Calculated properties

Task: estimate the r²SCAN result for LiBaTl4 in Cmcm.
Answer: volume 28.9 A^3/atom

Task: estimate the r²SCAN result for GaIr2Mg in Fm-3m, no. 225.
Answer: volume 14.1 A^3/atom

Task: estimate the r²SCAN+U result for Np2O7Sr2 in P21/m, no. 11.
Answer: volume 15.6 A^3/atom

Task: estimate the r²SCAN result for Y5SeS5 in C2/m.
Answer: volume 23.5 A^3/atom

Task: estimate the r²SCAN result for FeHf3Sn2Zr3 in P-62m, no. 189.
Answer: volume 21.1 A^3/atom

Task: estimate the r²SCAN+rVV10 result for FeITh in P-3m1, no. 164.
Answer: volume 29.0 A^3/atom

Q: What does r²SCAN+U give for LuNi2O4 in Fd-3m, no. 227?
A: The volume is 11.3 A^3/atom.

Q: What does r²SCAN give for MgRhSi3 in Imm2, no. 44?
A: The volume is 15.7 A^3/atom.

Task: estimate the r²SCAN result for La2Pd4AgGe3 in P-4m2.
Answer: volume 19.8 A^3/atom

Q: What does r²SCAN give for BaIn2Mg6 in P4/mmm, no. 123?
A: The volume is 26.7 A^3/atom.

Task: estimate the r²SCAN result for Sc2NbZn6 in P6/mmm.
Answer: volume 16.3 A^3/atom

Q: What does r²SCAN+rVV10 give for I4K10O3 in I4/mmm, no. 139?
A: The volume is 30.9 A^3/atom.

Task: estimate the r²SCAN result for GaGeNb in Cmcm, no. 63.
Answer: volume 16.3 A^3/atom

Task: estimate the r²SCAN+U result for Mn3O24P6Sn2V in R3, no. 146.
Answer: volume 12.6 A^3/atom

Q: What does r²SCAN give for HgZn(SCN)4 in I-4?
A: The volume is 20.3 A^3/atom.
When it is measured, the volume is 19.51 Å³/atom (293 K, diffraction).

Task: estimate the r²SCAN+rVV10 result for Cl6CsInNb in C2/c, no. 15.
Answer: volume 31.8 A^3/atom